First-principles data

At the rigid-ion Morse (force field) level, MgGeO$_{3}$ (space group C2/m) shows a volume of 11 Å³/atom. In experiments on MgGeO3 (C2/c), the volume is 10.88 Å³/atom (293 K, diffraction).
At the PET-OMAD-S+D3(BJ) (machine-learned potential) level, WMoS$_{2}$Se$_{2}$ (space group P$\bar{6}$m2) (biaxially strained by +1.5% in the (0001) plane) shows a volume of 18 Å³/atom.
At the HSE06@PBE level, Pb6OTe5 (space group C2/m) (+2.4% biaxial strain in the (001) plane) shows a calculated smallest direct gap of 0.942 eV.
At the PET-MAD-S 1.6 (machine-learned potential) level, vacancy-ordered double perovskite Cs$_{2}$SnCl$_{6}$ shows a volume of 32 Å³/atom. Experimentally, it has a volume of 30.78 Å³/atom (diffraction).